Calculated properties

Boltzmann equation in r²SCAN+U, with Mg's mass set to 300 run on MgMo₂O₄ [Fd3̄m, no. 227], temperature: 300, grain: 50, mass of: Mg, mass: 300.0 finished: r2SCAN+U BTE mode-averaged phonon linewidth normalized by frequency at room temperature with mass substitution on one element = 0.74 %, relative coherence contribution to the lattice thermal conductivity at room temperature (BTE, r2SCAN+U, mass of one element modified) = 2.12 %, relative contribution of four-phonon processes to the scattering of heat-carrying modes at room temperature, from the r²SCAN+U Boltzmann transport equation with the atomic mass of one element modified = 13.1 %, phonon MFP at 50% κ_L accumulation at room temperature from the r2SCAN+U BTE with the atomic mass of one element modified = 129.9 nm
HSE06, on the structure from r²SCAN run on Gd3YO6 [Ia-3] finished: HSE06 electronic dielectric constant = 3.69
r²SCAN+rVV10 run on (114)-oriented HfNi₂Al₅ surface [I4/mmm, no. 139], no spin finished: work function = 4.58 eV
Meep, on r²SCAN+rVV10 run on NpPt₄Ag [F4̄3m, no. 216] finished: extinction ratio of the wire grid at 365 nm = 28.6 dB, wire-grid transmittance T at λ = 365 nm = 67 %
r²SCAN+rVV10 run on (130)-oriented Sr₅In₂Bi₆ surface [Pbam, no. 55] finished: surface energy = 0.58 J m⁻²
r2SCAN run on Mn2GeO6 [P-31m] finished: mean atomic volume = 9.0 Å3/atom
PBEsol run on SnP3 [R-3m] finished: formation energy = -0.05 eV/atom
HSE06 run on In₂SiO₅ [C2/c, no. 15] finished: calculated lowest direct bandgap = 3.55 eV, calculated density = 5.62 g/cm³, energy relative to competing phases = 16 meV atom⁻¹
r2SCAN run on TaRuB [Pmma, no. 51] finished: formation energy = -0.67 eV/atom
the Boltzmann equation for a metal (on r²SCAN's electron-phonon coupling, with PBEsol's spin-orbit correction) run on HfNbInC [P6̄m2, no. 187], spin-orbit: if heavy finished: ρ_ph(300 K) from r2SCAN with any SOC correction = 35.83 μΩ·cm, electron-phonon resistivity at room temperature along the direction of highest conductivity = 29.86 μΩ·cm, maximum-to-minimum directional resistivity ratio = 2.00, electron mean free path λ at room temperature (r2SCAN, with any SOC correction) = 7.8 nm, Drude relaxation time at room temperature (r2SCAN, with any spin-orbit correction) = 14.2 fs, r2SCAN resistivity of a square wire of width 8 nm at room temperature, including any spin-orbit correction = 51.4 μΩ·cm
r²SCAN with the coupling to phonons run on FeB-type zirconium monogermanide finished: Sommerfeld coefficient γ (r2SCAN, SOC-corrected where applicable) = 0.88 mJ/(mol K²)
r2SCAN run on (221)-oriented Nb₆InSb surface [Pm3̄, no. 200] finished: surface energy = 2.04 J m⁻²
the Boltzmann equation for a metal (on r²SCAN's electron-phonon coupling, with PBEsol's spin-orbit correction) run on ScTeS [Cmcm, no. 63] finished: electron mean free path λ at room temperature (r2SCAN, with any SOC correction) = 7.0 nm, ρ_ph(300 K) from r2SCAN with any SOC correction = 36.37 μΩ·cm, r2SCAN resistivity of a square wire of width 8 nm at room temperature, including any spin-orbit correction = 16.4 μΩ·cm, Drude relaxation time at room temperature (r2SCAN, with any spin-orbit correction) = 10.4 fs, maximum-to-minimum directional resistivity ratio = 13.53, electron-phonon resistivity at room temperature along the direction of highest conductivity = 14.03 μΩ·cm
r²SCANh run on strontium indate (SrIn₂O₄) [P6₃, no. 173] finished: calculated energy band gap = 2.65 eV [measured: SrIn2O4 (orthorhombic, Pnma): band gap 3.67 eV (powder, diffuse reflectance)]
r²SCAN+rVV10 run on Ta₇Mo [P4/mmm, no. 123] finished: mean atomic volume = 17.5 Å3/atom
r2SCAN run on Sc2Cu2P3 [R-3m] finished: mean atomic volume = 16.4 Å3/atom
r2SCAN run on L10 MnPd finished: shear modulus = 73 GPa, elastic modulus (E) = 188 GPa
r2SCAN run on ordered PtSe₀.₅S₀.₅ [P4̄m2, no. 115] finished: shear modulus = 30 GPa, elastic modulus (E) = 82 GPa
PBEsol run on Sc₃SiSe₂ [C2/c, no. 15] finished: room-temperature resistivity = 19.8 μΩ·cm
r2SCAN run on Nb₂Co₂₁B₆ [Fm3̄m, no. 225] finished: mean atomic volume = 9.8 Å3/atom
r²SCAN+D4 run on bismuth sulfide (Bi₂S₃) [R3̄m, no. 166] finished: magnetization M = 0.00 μB per atom
HSE06 run on CaIn₂N₂ [R3̄m, no. 166] finished: calculated energy band gap = 1.31 eV
r²SCAN+rVV10 run on BaP₄Te₂ [Pnma, no. 62] finished: formation energy = -0.64 eV/atom
r2SCAN run on (014)-oriented ordered TiGe₀.₇₅Si₀.₂₅ surface [P2₁/m, no. 11] finished: surface energy = 1.23 J m⁻²